Calculated properties

| crystal | symmetry | system | functional | remark | result | experimental value |
|---|---|---|---|---|---|---|
| Ba2MnPtN | P4/mmm | at 4 GPa | HSE06 | - | density of states within about 0.4 eV of the Fermi level 0.205 states/eV per atom | - |
| Zn2Sn3CdO6 | Cmm2, No. 35 | - | r2SCAN+rVV10 | - | density of states within about 0.4 eV of the Fermi level 0.121 states/eV per atom | - |
| CuAlPt2W2 | P21/m, No. 11 | - | r2SCAN | - | density of states within about 0.4 eV of the Fermi level 0.502 states/eV per atom | - |
| SnFeAgSe4 | Imma, No. 74 | - | PBEsol | - | density of states within about 0.4 eV of the Fermi level 0.634 states/eV per atom; spin polarisation near the Fermi level -46.97 %; largest spin moment on one atom 0.868 μB | - |
| LuBaP2O8 | P-3m1, No. 164 | biaxially strained by -2% in the (0001) plane | HSE06 | - | density of states within about 0.4 eV of the Fermi level 0.635 states/eV per atom; energy relative to the unstrained cell 5.414 meV/atom; mean in-plane stress, positive in tension -2.837 GPa | - |
| Ni5Mn2Si | Pbam, No. 55 | - | PBEsol | - | density of states within about 0.4 eV of the Fermi level 0.615 states/eV per atom; spin polarisation near the Fermi level -16.55 %; largest spin moment on one atom 3.304 μB | - |
| WNb2TaTe8 | P-6m2, No. 187 | - | HSE06 | - | density of states within about 0.4 eV of the Fermi level 0.465 states/eV per atom | - |
| MoW2NbS8 | P3m1, No. 156 | ε_[1-100] = -1.2%, uniaxial | HSE06 | - | density of states within about 0.4 eV of the Fermi level 0.168 states/eV per atom | - |
| HfAuMn | I4mm | - | TM | not the ground state | density of states within about 0.4 eV of the Fermi level 0.684 states/eV per atom; largest spin moment on one atom 3.250 μB | - |
| CuAu2 | Cmcm, No. 63 | - | r2SCAN | - | density of states within about 0.4 eV of the Fermi level 0.271 states/eV per atom; energy relative to the I4/mmm order 19.31 meV/atom | - |
| MoPt2Al4 | R-3m | - | HSE06 | - | density of states within about 0.4 eV of the Fermi level 0.497 states/eV per atom | - |
| ordered Hf2Fe2IrRhAl0.5In1.5 | Fmm2, No. 42 | - | r2SCAN | - | density of states within about 0.4 eV of the Fermi level 0.280 states/eV per atom | - |
| RhMn3 | P-4m2, No. 115 | - | TASK | - | density of states within about 0.4 eV of the Fermi level 0.480 states/eV per atom; largest spin moment on one atom 3.759 μB | RhMn3 (cubic, Pm-3m): ordered moment 3.5 μB (for Mn, 4.2 K) |
| CmPd3 | Pm-3m, No. 221 | - | rVV10 | - | density of states within about 0.4 eV of the Fermi level 0.554 states/eV per atom; largest spin moment on one atom 6.693 μB | - |
| NiPtAg4Cu10 | Pm | +3% uniaxial strain along [001] | MVS | - | density of states within about 0.4 eV of the Fermi level 0.374 states/eV per atom | - |
| NbMn8Ni3 | P3m1 | - | r2SCAN | doubtful | density of states within about 0.4 eV of the Fermi level 0.942 states/eV per atom; spin polarisation near the Fermi level -33.19 %; shear modulus (Hill average) 36.64 GPa; Young's modulus (Hill average) 87.69 GPa; elastic constant C11 64.70 GPa; elastic constant C12 4.88 GPa | - |
| GaAl2Ru12 | I4/m, No. 87 | - | r2SCAN | - | density of states within about 0.4 eV of the Fermi level 1.133 states/eV per atom | - |
| ordered TiTe1.25S0.75 | Cm, No. 8 | - | rVV10 | - | density of states within about 0.4 eV of the Fermi level 0.492 states/eV per atom | - |
| CrN | I4/mmm | +2% biaxial strain in the (110) plane | PBEsol | - | density of states within about 0.4 eV of the Fermi level 0.795 states/eV per atom; largest spin moment on one atom 2.157 μB; energy relative to the unstrained cell 11.96 meV/atom; mean in-plane stress, positive in tension 11.74 GPa | unstrained CrN (phase not stated): ordered moment 2.36 μB (for Cr, 4.2 K, low-temperature distorted phase, neutron diffraction) |
| Mo3Ni2O8 | P63mc, No. 186 | biaxially strained by +1% in the (0001) plane | r2SCAN | doubtful: this method may have relaxed the cell to another structure than the given one | density of states within about 0.4 eV of the Fermi level 0.278 states/eV per atom; spin polarisation near the Fermi level -59.53 %; largest spin moment on one atom 1.648 μB; energy relative to the unstrained cell 2.549 meV/atom; mean in-plane stress, positive in tension 3.700 GPa | unstrained Mo3Ni2O8 (hexagonal, polar honeycomb M2Mo3O8 type, P63mc): ordered moment 1.47 μB (single crystal, for Ni, 2 K, single-crystal neutron diffraction) |
| AlW5Ti6 | Immm, No. 71 | - | r2SCAN | - | density of states within about 0.4 eV of the Fermi level 1.074 states/eV per atom | - |
| ordered Hf0.25Zr0.75S0.25Te1.75 | P3m1, No. 156 | at 4.5 GPa | LDA | - | density of states within about 0.4 eV of the Fermi level 0.340 states/eV per atom | - |
| HfTiAsSb | P3m1 | P3m1 order with 38% unlike pairs | r2SCAN-L | - | density of states within about 0.4 eV of the Fermi level 0.523 states/eV per atom | - |
| Co6Ti4ScMg | I4/mmm, No. 139 | at 15 GPa | r2SCAN | - | density of states within about 0.4 eV of the Fermi level 0.396 states/eV per atom; spin polarisation near the Fermi level 70.63 %; largest spin moment on one atom 1.049 μB | - |